Calculated properties

Calculations on RuO$_{2}$ [P4$_{2}$/mnm] (+1% uniaxial strain along [001]) with DFT (PBEsol) yield a cell length a of 4.450 angstrom, a unit cell dimension c of 3.123 angstrom, a density ρ of 7.147 g/cm³, a mean nearest-neighbour distance of 1.932 angstrom, a distance from oxygen to the closest atom in its first coordination shell of 1.932 angstrom and a maximum first-shell bond length around oxygen of 1.978 angstrom. In the lab, unstrained RuO2 (tetragonal, P42/mnm) shows a = 4.51, c = 3.11 Å and a density of 6970 kg/m³ (298 K). With DFT (PBEsol), we obtain for AlCuAg$_{2}$ [I$\bar{4}$m2] a ρλ along the c-axis of 11.53 10⁻¹⁶ Ω m². Calculations on 2H-NbLiS$_{2}$ (at 3 GPa) with GW (G0W0@PBE) yield a calculated E$_{g}$^dir of 2.056 eV. With r2SCAN meta-GGA, we obtain for WZrTi2N2 [Amm2] a DOS near E$_{F}$ (about ±0.2 eV) of 0.518 states/eV per atom, a ħω_p (directional average) of 3.660 eV and an orientation-averaged ρλ product of 13.76 10⁻¹⁶ Ω m². Calculations on B2 IrAl [Pm-3m] with DFT (PBEsol) yield a polycrystalline longitudinal elastic wave velocity v$_{l}$ of 5.308 km/s, a transverse sound velocity v$_{t}$ of the polycrystalline aggregate of 2.716 km/s and a Θ$_{D}$ (elastic) of 381.6 K. With DFT (PBEsol), we obtain for CrB-type TaB a cell length a of 3.264 angstrom, a lattice parameter b of 8.650 angstrom, a unit cell dimension c of 3.145 angstrom, a density ρ of 14.34 g/cm³ and a mean nearest-neighbour distance of 2.134 angstrom. When it is measured, a = 3.28, b = 8.67, c = 3.15 Å (polycrystal, X-ray diffraction, on the paper's own axes) and the density is 14.3 g/cm³ (given as specific gravity). Calculations on ZrAgCuAl [P4mm] with DFT (PBEsol) yield a Θ$_{D}$ (elastic) of 315.5 K. Calculations on WZrC$_{2}$ [P$\bar{6}$m2] with r2SCAN meta-GGA yield a formation energy from the elements of -0.49 eV/atom.